Calculated properties

* InSb (indium antimonide), (110) face, 9.2 Å thick: DFT (PBEsol) EA 3.88 eV [measured: electron affinity 4.59 eV (single crystal, (110) face, photoelectric threshold minus gap)]
* B<sub>8</sub>MnV (#10): DFT (PBE) cell length a 4.740 Å, lattice parameter b 2.877 Å, c lattice constant 5.477 Å, calculated density 4.277 g/cm³, mean NN distance 1.805 Å, ∠(a, c) of the conventional cell 90.07 °
* Rb$_5$KF$_6$ (C2/m, monoclinic): DFT (PBE) conduction-band effective mass 0.48 mₑ
* SnO<sub>2</sub> (tin dioxide), (100) slab, film thickness ~12 Å: hybrid DFT (HSE06) calculated E<sub>g</sub> (direct) 3.094 eV
* L10 iron platinum (110) (#123), 3.8 Å thick: WC (remark: doubtful: it includes the strain energy of another functional's geometry) surface energy 2.42 J m-2
* cubic Laves phase CaPt<sub>2</sub>, Au incorporated on the Pt sublattice (Au<sub>Pt</sub>), dopant: Au, 6.25%: DFT (PBE) density of states N(E) averaged over approximately E<sub>F</sub> ± 0.4 eV 0.601 states/eV per atom
* AlPO<sub>4</sub> (aluminium phosphate) (#82), (100) face, 7.6 Å thick: DFT (PBE) calculated E<sub>g</sub> (direct) 3.786 eV
* ordered BiSbSe<sub>1.5</sub>Te<sub>1.5</sub> (010) (#8), 8.4 Å thick: DFT (PBEsol) (remark: doubtful: it includes the strain energy of another functional's geometry) surface energy 0.47 J m-2
* ordered GaTe<sub>0.25</sub>Se<sub>0.25</sub>S<sub>0.5</sub> (#156), Br incorporated on the Te sublattice (Br<sub>Te</sub>), substituted fraction x = 1/4: SevenNet-0+D3(BJ) (machine-learned potential) ΔE<sub>sub</sub> -1.19 eV
* ordered PbS<sub>0.2</sub>Se<sub>0.4</sub>Te<sub>0.4</sub> (#160): PBE0 calculated E<sub>g</sub> (direct) 1.401 eV
* HfO<sub>5</sub>W (#26), P incorporated on the O sublattice (P<sub>O</sub>) (site 1 of 5), dopant: P, 5%: DFT (PBEsol) cell spin magnetic moment 1.004 μB, highest spin magnetic moment among all atomic sites 0.382 μB
* ordered Sb<sub>4</sub>Te<sub>1.5</sub>Se<sub>1.5</sub> (#12): DFT (LDA) volume 28.9 Å^3/atom
* rutile vanadium dioxide (100) (#136), 11.3 Å thick: DFT (r2SCAN) mean NN distance 1.849 Å, film thickness (nucleus to nucleus) 11.04 Å, closest atom–atom distance 1.739 Å
* KTaO<sub>3</sub> (KTO) (#38): DFT (PBE) volume 13.1 Å^3/atom [measured: KTaO3 (Pm-3m): volume 12.69 Å³/atom (298 K, diffraction)]
* Mn<sub>3</sub>NbP<sub>6</sub>Ti<sub>2</sub> (#162): revTPSS magnetic moment per atom 0.65 Bohr magnetons per atom
* InGa2Sb3Te9, sheet: DFT (LDA) heat of formation -0.08 eV/atom
* Al2InGaO6 (R3): DFT (PBEsol) cell length a 5.035 Å, c lattice constant 13.42 Å
* AlBP2 (Cm): DFT (PBEsol) DOS at the Fermi level 0.173 states/eV per atom
* Sc3CoC4 (Immm), (100) surface, 6.8 Å film: PET-OMat-S (machine-learned potential) surface energy 1.63 J m-2
* CoGeNiSi (#4): SevenNet-l3i5 (machine-learned potential) shear modulus (VRH average) 47.43 GPa, polycrystalline Young's modulus (Hill) 130.7 GPa
* ordered Ba<sub>0.5</sub>Ca<sub>0.5</sub>TiO<sub>3</sub> (#38), Cs incorporated on the Ba sublattice (Cs<sub>Ba</sub>), substituted fraction x = 1/4: DFT (r2SCAN) (remark: doubtful: the moment doesn't fit the electron count, so bands are partly filled on this k-mesh) cell spin magnetic moment 0.591 μB, highest spin magnetic moment among all atomic sites 0.040 μB
* BInPSb (11-20) (#156), 7.9 Å thick: HSE06@PBE ionization energy 4.98 eV
* BiSb<sub>3</sub>Se<sub>2</sub>Te<sub>4</sub>, 2D sheet: DFT (LDA) (remark: doubtful) ionization energy 5.38 eV
* ordered Hf<sub>0.5</sub>Zr<sub>0.5</sub>VS<sub>4</sub> (#1): DFT (PBEsol) magnetic moment per atom 0.17 Bohr magnetons per atom
* YNi<sub>2</sub>B<sub>2</sub>C (yttrium nickel borocarbide) (#139), (100) face, 3.5 Å thick: DFT (r2SCAN) surface energy 2.30 J m-2
* Pt (platinum), (001) face, 7.8 Å thick: DFT (PBEsol) WF 5.77 eV [measured: Pt (Fm-3m): work function 5.32 eV (Richardson plot, thermionic emission)]
* Mo4S3Se3Te2 (P3m1): optB88-vdW calculated maximum bandgap in the neighbourhood of the Fermi energy 0.262 eV, calculated HOMO-LUMO gap 0.262 eV
* Pb4Se3S (Pm-3m): PBE0 (remark: doubtful: it includes the strain energy of another functional's geometry) ΔH<sub>mix</sub> relative to PbS (Fm-3m) and PbSe (Fm-3m) 9.086 meV atom⁻¹
* HfSSe (#156), 2D sheet, thickness of 3 layers: PET-OMat-S+D3(BJ) (machine-learned potential) cleaving energy 0.43 J m-2
* HgZnSeS (R3m): HSE03 calculated band-gap energy 0.54 eV
* AgBiS<sub>2</sub> (silver bismuth sulfide) (#166): DFT (LDA) volume 20.9 Å^3/atom [measured: AgBiS2 (P-3m1): volume 22.79 Å³/atom (diffraction)]
* KMnP (100) (#129), 7.6 Å thick: DFT (PBE) (remark: not the ground state) surface energy 0.66 J m-2